At the r²SCANh level, layered LiCoO₂ in R-3m shows a calculated largest Eg near the Fermi energy of 3.390 eV and a calculated gap between the highest occupied and lowest unoccupied levels of 3.390 eV. At the DFT (PBE) level, the point defect Al_Si (site 2 of 2) in tetragonal ordered Hf₀.₅Zr₀.₅SiO₄ in I-4m2 (1 in every 6 substituted) (remark: doubtful: the moment doesn't fit the electron count, so bands are partly filled on this k-mesh) shows a calculated largest Eg near the Fermi energy of 4.528 eV and a calculated gap between the highest occupied and lowest unoccupied levels of 0.000 eV. According to DFT (PBE), the point defect Ti_Zr in tetragonal ZrO₂ (1 in every 8 substituted) has a calculated largest Eg near the Fermi energy of 3.589 eV and a calculated gap between the highest occupied and lowest unoccupied levels of 3.589 eV. Experiment gives undoped ZrO2 (tetragonal, P42/nmc) a band gap of 5.8 eV. At the DFT (PBEsol) level, InGaAl4As6 in P2 shows a calculated largest Eg near the Fermi energy of 1.142 eV and a calculated gap between the highest occupied and lowest unoccupied levels of 1.142 eV. At the DFT (r2SCAN) level, Sb substituting for Si in GeSiO4 in P21/c (16.7% Sb) shows a calculated largest Eg near the Fermi energy of 2.744 eV and a calculated gap between the highest occupied and lowest unoccupied levels of 0.000 eV. At the PW91 level, the point defect V_Hf× in a sheet of HfSSe (36 atoms per supercell) shows a calculated largest Eg near the Fermi energy of 0.954 eV and a calculated gap between the highest occupied and lowest unoccupied levels of 0.055 eV. At the DFT (PBE) level, the point defect C_P (next to 4 Ga) in tetragonal ordered Ga₀.₇₅Al₀.₂₅P in P-4m2 (1 in every 16 substituted) shows a calculated largest Eg near the Fermi energy of 1.499 eV and a calculated gap between the highest occupied and lowest unoccupied levels of 0.000 eV. According to revPBE, the point defect Hᵢ× in rhombohedral MgGeN₂ in R-3m (28 atoms per supercell) has a calculated largest Eg near the Fermi energy of 2.166 eV and a calculated gap between the highest occupied and lowest unoccupied levels of 0.000 eV. Measurements on MgGeN2 (Pna21) find a band gap of 4.28 eV (film, optical transmittance). At the hybrid DFT (HSE06) level, HfSnSSe3 in P3m1 shows a calculated largest Eg near the Fermi energy of 1.162 eV and a calculated gap between the highest occupied and lowest unoccupied levels of 1.162 eV. At the HSEsol level, a neutral O vacancy (site 1 of 3) in HfTi3O8 in C222 (36-atom cell) shows a calculated largest Eg near the Fermi energy of 2.882 eV, a calculated gap between the highest occupied and lowest unoccupied levels of 0.741 eV, a total spin magnetic moment of the cell of 0.006 μ_B and a max. atomic spin moment ms of 0.001 μ_B. At the PBE0@PBE level, the point defect V_Se× (site 2 of 4) in a sheet of GeSb₂Se₄ (28 atoms per supercell) shows a calculated largest Eg near the Fermi energy of 1.014 eV and a calculated gap between the highest occupied and lowest unoccupied levels of 1.014 eV. According to DFT-LDA, monoclinic GeSiN₂O in Cm has a calculated largest Eg near the Fermi energy of 3.736 eV and a calculated gap between the highest occupied and lowest unoccupied levels of 3.736 eV. According to r²SCAN+rVV10, the point defect Hf_Zr in orthorhombic ordered PbZr₀.₅Ti₀.₅O₃ in Pmm2 (1 in every 4 substituted) has a calculated largest Eg near the Fermi energy of 2.729 eV and a calculated gap between the highest occupied and lowest unoccupied levels of 2.729 eV. According to hybrid DFT (HSE06), rhombohedral CrGaO₃ in R3c has a calculated largest Eg near the Fermi energy of 4.396 eV, a calculated gap between the highest occupied and lowest unoccupied levels of 4.396 eV and a max. atomic spin moment ms of 2.900 μ_B. According to HSE06@PBE, the point defect Be_Zn (next to 1 S and 3 Te) in monoclinic ordered Cd₀.₆Zn₀.₄S₀.₈Te₀.₂ in Cm (1 in every 6 substituted) has a calculated largest Eg near the Fermi energy of 1.513 eV and a calculated gap between the highest occupied and lowest unoccupied levels of 1.513 eV. According to HSE06@PBE, the point defect Ge_Si in monoclinic ordered MgSn₀.₅Si₀.₅N₂ in C2 (1 in every 4 substituted) has a calculated largest Eg near the Fermi energy of 3.337 eV and a calculated gap between the highest occupied and lowest unoccupied levels of 3.337 eV. At the DFT (PBE) level, the point defect Si_As (site 3 of 3) in a sheet of ordered GeAs₀.₅P₀.₅ (x_Si = 11.1%) shows a calculated largest Eg near the Fermi energy of 0.878 eV and a calculated gap between the highest occupied and lowest unoccupied levels of 0.396 eV. According to PBE0, the point defect Br_Cl (3-fold site) in cotunnite-type SnCl₂ (1 in every 16 substituted) has a calculated largest Eg near the Fermi energy of 4.602 eV and a calculated gap between the highest occupied and lowest unoccupied levels of 4.602 eV. Experimentally, undoped SnCl2 (Pnma) has a band gap of 3.9 eV (300 K, diffuse reflectance). At the r²SCAN+D3(BJ) level, rhombohedral ordered Mg₀.₂Zn₀.₈O in R3m shows a calculated largest Eg near the Fermi energy of 1.371 eV and a calculated gap between the highest occupied and lowest unoccupied levels of 1.371 eV. Experimentally, Mg0.2Zn0.8O (wurtzite, P63mc) has a band gap of 3.58 eV (film, 300 K, UV-Vis transmittance and reflectance). According to hybrid DFT (HSE06), the point defect Sb_Ge in cubic Ni₂GeO₄ in Fd-3m (1 in every 4 substituted) has a calculated largest Eg near the Fermi energy of 0.978 eV, a calculated gap between the highest occupied and lowest unoccupied levels of 0.527 eV, a total spin magnetic moment of the cell of 15 μ_B and a max. atomic spin moment ms of 1.694 μ_B. At the PBE+D3(BJ) level, a neutral S vacancy (site 3 of 3) in AsPS3 in P21/c (40-atom cell) shows a calculated largest Eg near the Fermi energy of 1.416 eV and a calculated gap between the highest occupied and lowest unoccupied levels of 1.416 eV. At the DFT (PBE) level, rhombohedral MgScAlO₄ in R3m (+0.5% biaxial strain in the (0001) plane, indexed on the ordered cell) shows a calculated largest Eg near the Fermi energy of 4.169 eV and a calculated gap between the highest occupied and lowest unoccupied levels of 4.169 eV. At the DFT (r2SCAN) level, Ti2Pt2GeSi in R3m (under -0.8% of biaxial strain in the (0001) plane ({111} on the underlying cubic axes)) shows a calculated largest Eg near the Fermi energy of 1.050 eV and a calculated gap between the highest occupied and lowest unoccupied levels of 1.050 eV. According to DFT (PBEsol), the point defect V_O× (6-fold site) in A-La₂O₃ (30 atoms per supercell) has a calculated largest Eg near the Fermi energy of 3.053 eV and a calculated gap between the highest occupied and lowest unoccupied levels of 0.372 eV. Experiment gives undoped La2O3 (P-3m1) a band gap of 5.4 eV.